First-principles data

Formula & Space group & System & Theory & Remark & Result & measured \\
\hline
V2C & P-3m1 & (10-10) surface, 9.9 Å film & DFT-PBEsol & - & D(E) averaged from about 0.2 eV below to about 0.2 eV above E$_F$ 0.848 states/eV per atom & - \\
bcc Mo & - & (111) slab, t$_{film}$ = 4.5 Å & DFT (LDA) & doubtful & D(E) averaged from about 0.2 eV below to about 0.2 eV above E$_F$ 0.669 states/eV per atom & - \\
dhcp Al & P63/mmc & (0001) surface, 11.8 Å film & DFT-PBEsol & doubtful & D(E) averaged from about 0.2 eV below to about 0.2 eV above E$_F$ 0.483 states/eV per atom & - \\
CuIr & R$\bar{3}$m & - & DFT-PBEsol & - & D(E) averaged from about 0.2 eV below to about 0.2 eV above E$_F$ 1.157 states/eV per atom; average band velocity magnitude at E$_F$ 3.725 10⁵ m/s & - \\
CuAl & R$\bar{3}$m & (10$\bar{1}$0) slab, t$_{film}$ = 6.4 Å & DFT-PBEsol & - & D(E) averaged from about 0.2 eV below to about 0.2 eV above E$_F$ 0.321 states/eV per atom & - \\
D019 SnNi$_3$ & - & (0001) slab, t$_{film}$ = 8.4 Å & DFT (r2SCAN) & doubtful & D(E) averaged from about 0.2 eV below to about 0.2 eV above E$_F$ 0.871 states/eV per atom & - \\
CaCO & I4mm & (100) slab, t$_{film}$ = 7.2 Å & PBE+D3 & - & D(E) averaged from about 0.2 eV below to about 0.2 eV above E$_F$ 0.401 states/eV per atom & - \\
2H-VS$_2$ & - & isolated sheet, number of layers: 4 & PBE+D3(BJ) & - & D(E) averaged from about 0.2 eV below to about 0.2 eV above E$_F$ 0.398 states/eV per atom; near-E$_F$ spin polarization -28.33 %; largest local magnetic moment (spin contribution) 0.775 μ_B & - \\
GaTlSeTe & R3m & isolated sheet, number of layers: 3 & PBE+D3(BJ) & - & D(E) averaged from about 0.2 eV below to about 0.2 eV above E$_F$ 0.092 states/eV per atom & - \\
Ni$_2$Ge & P6$_3$/mmc & (11$\bar{2}$0) slab, t$_{film}$ = 6.0 Å & revPBE & - & D(E) averaged from about 0.2 eV below to about 0.2 eV above E$_F$ 0.782 states/eV per atom & - \\
AlCuCoTi & P4mm & (110) slab, t$_{film}$ = 7.9 Å & DFT-PBE & - & D(E) averaged from about 0.2 eV below to about 0.2 eV above E$_F$ 0.735 states/eV per atom & - \\
Hf2CSi & Pmn21 & (100) surface, 4.8 Å film & DFT-PBE & - & D(E) averaged from about 0.2 eV below to about 0.2 eV above E$_F$ 0.770 states/eV per atom & - \\
PtCu & - & (11-20) film, about 10 Å thick ({110} on the underlying cubic axes), with Co for the outermost Cu & RPBE & - & D(E) averaged from about 0.2 eV below to about 0.2 eV above E$_F$ 0.761 states/eV per atom; near-E$_F$ spin polarization -43.46 %; largest local magnetic moment (spin contribution) 2.098 μ_B & - \\
MoFeP & Pnma & (100) surface, 11.7 Å film & DFT-PBE & doubtful & D(E) averaged from about 0.2 eV below to about 0.2 eV above E$_F$ 0.963 states/eV per atom & - \\
Ru$_2$NbTi & P4/mmm & - & DFT-PBE & - & D(E) averaged from about 0.2 eV below to about 0.2 eV above E$_F$ 0.797 states/eV per atom; average band velocity magnitude at E$_F$ 3.377 10⁵ m/s & - \\
Eu$_2$STe & P4/mmm & (110) slab, t$_{film}$ = 6.2 Å & DFT-PBE & - & D(E) averaged from about 0.2 eV below to about 0.2 eV above E$_F$ 0.548 states/eV per atom; near-E$_F$ spin polarization 95.88 %; largest local magnetic moment (spin contribution) 6.660 μ_B & - \\
TaAl12 & Im-3 & (001) surface, 3.8 Å film & DFT (r2SCAN) & - & D(E) averaged from about 0.2 eV below to about 0.2 eV above E$_F$ 0.656 states/eV per atom & - \\
MoTiTe$_4$ & C2/m & isolated sheet, 1L & rev-vdW-DF2 & - & D(E) averaged from about 0.2 eV below to about 0.2 eV above E$_F$ 0.687 states/eV per atom & - \\
cubic LuH$_2$ & - & (110) slab, t$_{film}$ = 10.6 Å & DFT-PBE & - & D(E) averaged from about 0.2 eV below to about 0.2 eV above E$_F$ 0.247 states/eV per atom & - \\
L12 GaFe$_3$ & - & - & DFT-PBE & - & D(E) averaged from about 0.2 eV below to about 0.2 eV above E$_F$ 0.508 states/eV per atom; average band velocity magnitude at E$_F$ 2.775 10⁵ m/s; near-E$_F$ spin polarization -11.32 %; largest local magnetic moment (spin contribution) 2.324 μ_B & GaFe3 (Fm-3m): ordered moment 2.5 μB (for Fe) \\
bcc Fe & - & - & DFT (r2SCAN) & - & D(E) averaged from about 0.2 eV below to about 0.2 eV above E$_F$ 0.716 states/eV per atom; average band velocity magnitude at E$_F$ 4.519 10⁵ m/s; near-E$_F$ spin polarization -66.00 %; largest local magnetic moment (spin contribution) 2.785 μ_B & ordered moment 2.2 μB (for Fe, neutron scattering) \\
Pd$_3$Co & Pm$\bar{3}$m & (111) slab, t$_{film}$ = 4.5 Å & AM05 & - & D(E) averaged from about 0.2 eV below to about 0.2 eV above E$_F$ 1.619 states/eV per atom; near-E$_F$ spin polarization -76.49 %; largest local magnetic moment (spin contribution) 2.175 μ_B & - \\
SrPd2BiP & I4mm & (110) surface, 6.6 Å film & DFT-PBEsol & - & D(E) averaged from about 0.2 eV below to about 0.2 eV above E$_F$ 0.399 states/eV per atom & - \\
CoWP & Pnma & (010) surface, 3.8 Å film & DFT (LDA) & - & D(E) averaged from about 0.2 eV below to about 0.2 eV above E$_F$ 1.067 states/eV per atom & - \\
AlW$_2$N & P6$_3$/mmc & (10$\bar{1}$0) slab, t$_{film}$ = 9.8 Å & DFT-PBEsol & - & D(E) averaged from about 0.2 eV below to about 0.2 eV above E$_F$ 0.530 states/eV per atom & - \\
InTiZrN & P$\bar{6}$m2 & - & DFT (r2SCAN) & - & D(E) averaged from about 0.2 eV below to about 0.2 eV above E$_F$ 0.493 states/eV per atom & - \\
GaRu$_3$ & I4/mmm & (100) slab, t$_{film}$ = 7.4 Å & WC & - & D(E) averaged from about 0.2 eV below to about 0.2 eV above E$_F$ 1.431 states/eV per atom & - \\
TiTaAl4 & Amm2 & (010) surface, 7.9 Å film & DFT-PBE & - & D(E) averaged from about 0.2 eV below to about 0.2 eV above E$_F$ 0.518 states/eV per atom & - \\
L12 MnNi$_3$ & Pm$\bar{3}$m & - & DFT-PBEsol & - & D(E) averaged from about 0.2 eV below to about 0.2 eV above E$_F$ 1.122 states/eV per atom; near-E$_F$ spin polarization 10.21 %; largest local magnetic moment (spin contribution) 3.059 μ_B & ordered moment 3.18 μB (powder, for Mn, ordered, W = 0.905, neutron diffraction) \\
HfTi2N3 & I4/mmm & (110) surface, 6.5 Å film & DFT-PBEsol & - & D(E) averaged from about 0.2 eV below to about 0.2 eV above E$_F$ 0.366 states/eV per atom & - \\
InSb & Imm2 & (100) slab, t$_{film}$ = 14.0 Å & DFT-PBEsol & doubtful & D(E) averaged from about 0.2 eV below to about 0.2 eV above E$_F$ 0.444 states/eV per atom & - \\
AgAu$_2$ & P$\bar{3}$m1 & (11$\bar{2}$0) slab, t$_{film}$ = 7.2 Å & DFT (LDA) & doubtful & D(E) averaged from about 0.2 eV below to about 0.2 eV above E$_F$ 0.234 states/eV per atom & - \\